Calculations on La6AlSb2 (10-10) [No. 189] (t_film = 14.7 Å) with HSE06 yield an average DOS within approximately ±0.2 eV of the Fermi level of 1.099 states/eV per atom.
Calculations on a (100) film of HfNb2Si2 (about 10 Å thick (on the ordered crystal's own axes), with Ta for the outermost Nb) with r2SCAN yield an average DOS within approximately ±0.2 eV of the Fermi level of 0.614 states/eV per atom.
With WC, we obtain for the (010) surface of AuAgSn2 [P21/m] (6.5 Å film) (remark: doubtful) an average DOS within approximately ±0.2 eV of the Fermi level of 0.394 states/eV per atom.
With r2SCAN, we obtain for the (10-10) surface of Pd2Te3 [P-3m1] (7.1 Å film) an average DOS within approximately ±0.2 eV of the Fermi level of 0.348 states/eV per atom.
Calculations on a slab cut parallel to the (10-10) plane of HfNbCSn (thickness ~8 Å, Al replacing the outermost Sn atoms) with r2SCAN yield an average DOS within approximately ±0.2 eV of the Fermi level of 0.709 states/eV per atom.
Calculations on TaPt2Ni (1 0 0) [No. 59] (t_film = 4.4 Å) with PBEsol (remark: doubtful: the cell's symmetry or starting geometry may have kept it from a lower structure) yield an average DOS within approximately ±0.2 eV of the Fermi level of 1.183 states/eV per atom.
With r2SCAN, we obtain for AgSnBi (11-20) [No. 166] (t_film = 6.7 Å) (remark: doubtful) an average DOS within approximately ±0.2 eV of the Fermi level of 0.294 states/eV per atom.
With vdW-DF2, we obtain for the (001) surface of ReTe2 [Pa-3] (13.1 Å film) an average DOS within approximately ±0.2 eV of the Fermi level of 0.591 states/eV per atom.
With PBEsol, we obtain for the (101) surface of IrAuSn4 [P4/mmm] (7.5 Å film) an average DOS within approximately ±0.2 eV of the Fermi level of 0.429 states/eV per atom.
With HSE12, we obtain for LaPdAuSn2 (1 0 0) [No. 129] (t_film = 6.9 Å) an average DOS within approximately ±0.2 eV of the Fermi level of 0.479 states/eV per atom.
With r2SCAN, we obtain for Ti4AlSiC2 (11-20) [No. 187] (t_film = 7.6 Å) an average DOS within approximately ±0.2 eV of the Fermi level of 0.544 states/eV per atom.
With vdW-DF3-opt2, we obtain for CaO4 [No. 10] an average DOS within approximately ±0.2 eV of the Fermi level of 0.878 states/eV per atom.
Calculations on PrAlGe [No. 109] with TM yield an average DOS within approximately ±0.2 eV of the Fermi level of 1.145 states/eV per atom, a degree of spin polarisation around EF of 71.81 % and a largest atomic spin magnetic moment of 2.014 μ_B. Experiment gives it an ordered moment of 2.29 μB (for Pr, at 1.6 K, by neutron diffraction, on a powder).
With r2SCAN, we obtain for Mo2Ru5 (11-20) [No. 166] (t_film = 4.0 Å) an average DOS within approximately ±0.2 eV of the Fermi level of 1.309 states/eV per atom.
With PBEsol, we obtain for La5P4As (0 1 0) [No. 71] (t_film = 12.0 Å) an average DOS within approximately ±0.2 eV of the Fermi level of 0.054 states/eV per atom.
With PBEsol, we obtain for Sc3Pt3CuGe2 (10-10) [No. 189] (t_film = 22.7 Å) an average DOS within approximately ±0.2 eV of the Fermi level of 0.573 states/eV per atom.